Simulation summary

We ran r2SCAN meta-GGA on cubic Cs2FBr in Fm-3m (remark: doubtful; without LO-TO splitting) and found that its highest Γ-point phonon frequency is 108 1/cm.

When cubic GeSe (-1.5% equibiaxial strain in (001)) is calculated with revPBE, the mean atomic volume is 23.6 Å^3/atom. Experimentally, unstrained GeSe (Pnma) has a volume of 22.91 Å³/atom (diffraction).